Calculated properties

[GGA-PBE] CSi9 (space group I-4m2, no. 119), Mg substitutional on Si (site 1 of 5), site fraction 1/45: ΔE_sub = -0.05 eV
[HSE06@PBE] ordered PbS0.5Se0.5(110) (space group P4mm, no. 99), slab thickness = 12.3 Å: electron affinity (EA) = 3.17 eV
[LDA] wurtzite gallium monophosphide: ΔEf = -0.41 eV/atom [experiment: GaP (F-43m): formation enthalpy = -103.2 kJ/mol (298 K, tin solution calorimetry)]
[PBE+D3(BJ)] Ba2CuO3(010) (space group Immm, no. 71), slab thickness = 6.2 Å (remark: doubtful: it includes the strain energy of another functional's geometry): surface energy = 1.02 J/m2